Computed values

Cs2NaTa3O9 in P-3m1 was studied in LDA, where its calculated smallest direct gap equals 1.896 eV.
Within B3PW91, CdTlN3O6 in R3 is found to have a calculated smallest direct gap of 4.154 eV.
LuSi2TaO8 in I-4 was studied in r2SCAN+rVV10, where its calculated smallest direct gap equals 4.002 eV.
MgZnIn4O8 in F-43m (-2.25% [111] uniaxial strain, lateral dimensions fixed) was studied in optPBE-vdW, where its calculated smallest direct gap equals 1.836 eV.
Within HSE06, orthorhombic perovskite BiInO3 in Pna21 (+1.2% biaxial strain parallel to (001)) is found to have a calculated smallest direct gap of 4.237 eV.
In2C3N6 in C2/m (uniaxially strained by -1.5% along [100]) was studied in HLE17, where its calculated smallest direct gap equals 2.040 eV.
Within DD-RSH-CAM, wurtzite BeO (+1% biaxial strain parallel to (10-10)) is found to have a calculated smallest direct gap of 11.74 eV. When unstrained BeO (wurtzite, P63mc) is measured, the band gap is 10.6 eV.
CaMg5Se6 in C2/m (ε_biax = +1% in the (100) plane, all other strains zero) was studied in HSE06, where its calculated smallest direct gap equals 3.208 eV.